Hf2CSi (Pmn21, #31) by DFT-PBEsol → volume 15.4 Å^3/atom
Bi5SbSeTe8 (Cm), sheet, 1 layer by MACE-MPA-0+D3(BJ) (machine-learned potential) → ΔE_f -0.16 eV per atom
YSc2In3AlGaN8 (Cm, #8) by DFT (LDA) (remark: doubtful) → orientationally averaged effective hole mass (harmonic average) 0.613 m0
Mg2TiSiO6 (R3, #146) by MACE-MPA-0 (machine-learned potential) → shear sound speed (polycrystalline) 5.166 km/s, θ_D from the mean sound velocity 805.2 K
La3Ni2B2N3 (I4/mmm), (100) surface, 7.4 Å film by DFT-PBE → computed band gap 0.00 eV; vs expt.: bulk La3Ni2B2N3 (I4/mmm): band gap = 0 eV (a metal, no gap)
AuAlC2N4 (C2/m, #12), boron incorporated on the carbon sublattice, B doping level: 16.7% by DFT-PBEsol → computed widest gap in the density of states around E_F 2.188 eV, computed HOMO-LUMO gap 0.000 eV
ordered Hf0.5Ti0.5Se2 (P-3m1, #164), bismuth incorporated on the selenium sublattice (next to 3 Ti), substituted fraction x = 1/16 by r2SCAN+rVV10 (remark: doubtful: it includes the strain energy of another functional's geometry) → ΔE_sub 2.16 eV
cesium peroxide (Immm, #71), nitrogen incorporated on the oxygen sublattice, substituted fraction x = 1/16 by DFT-PBEsol → total magnetization of the cell 1 μ_B, highest spin moment of any atom 0.305 μ_B
In2GaSb3 (P3m1, #156), tin incorporated on the indium sublattice (site 2 of 2), substituted fraction x = 1/8 by AM05 (remark: doubtful) → average DOS within approximately ±0.4 eV of the Fermi level 0.127 states/eV per atom
ordered Hf0.5Zr0.5O2, (001)-oriented film, ~7 Å slab cut parallel to {100} of the tetragonal parent structure, with Se occupying the outermost O sites by revTPSS (remark: doubtful) → vacuum work function 3.96 eV
GeSiCSn (P3m1), neutral Sn vacancy (site 1 of 3), 36-atom cell by DFT-PBEsol → avg. 1NN radial relaxation around the defect (+ outward, − inward) 0.451 angstrom, maximum atomic displacement in the host lattice 0.614 angstrom
fluorite-type SrCl2 (Fm-3m), (110) surface, 22.0 Å film by DFT-r2SCAN → electron affinity (EA) 1.11 eV
NaBeAs (P63/mmc), (11-20) surface, 3.8 Å film by HSEsol → computed band gap 2.29 eV
ordered Cd0.5Hg0.5S0.5Te0.5(11-20) surface (P3m1, #156), 6.6 Å thick layer by r2SCAN+D3(BJ) → VBM depth below vacuum 5.76 eV
Cd2Hg2SeTe3 (R3m) by PET-OMAD-S (machine-learned potential) → elastic stiffness coefficient c44 10.95 GPa, VRH Poisson's ratio 0.364, v_L (polycrystal) 2.924 km/s, shear sound speed (polycrystalline) 1.352 km/s, θ_D from the mean sound velocity 141.4 K
W2MoSi6 (C222, #21) by DFT (LDA) (remark: without LO-TO splitting) → ω_max(Γ) 424 cm-1
AlGaAs2 (Cm), (010) surface, 17.9 Å film by HSE06@PBE → computed direct band gap 2.091 eV
Fe2Co (Fmmm, #69) by PW91 → net magnetic moment μ 2.27 μB/atom
ordered Sn0.25Si0.25Ge0.5SSe (Pm, #6), neutral tin-on-sulfur antisite defect (next to 2 Ge and 1 Si), 24-site supercell by DFT (LDA) → average DOS within approximately ±0.4 eV of the Fermi level 0.240 states/eV per atom
L11 PtCu, neutral platinum vacancy, in the platinum-rich limit, using a cell of 32 atoms by PET-MAD-S 1.6 (machine-learned potential) → E_f 2.14 eV
InGa3Al2P6 (R3, #146), neutral gallium-on-phosphorus antisite defect (site 3 of 4), 24-site supercell by DFT-PBEsol → avg. 1NN radial relaxation around the defect (+ outward, − inward) 0.077 angstrom, maximum atomic displacement in the host lattice 0.161 angstrom
Al3P2As (P3m1, #156) by DFT-PBE → a 3.949 angstrom, unit-cell parameter c 9.674 angstrom, theoretical density 2.768 g cm⁻³, avg. NN distance r_NN 2.401 angstrom, minimum nearest-neighbour distance 2.387 angstrom
MgAl (R-3m), In substituting for Al, 1 in 16 by DFT-PBE → average DOS within approximately ±0.4 eV of the Fermi level 0.433 states/eV per atom
IrCoSi2(100) surface (P21, #4), 13.7 Å thick layer by PW91 → computed band gap 0.00 eV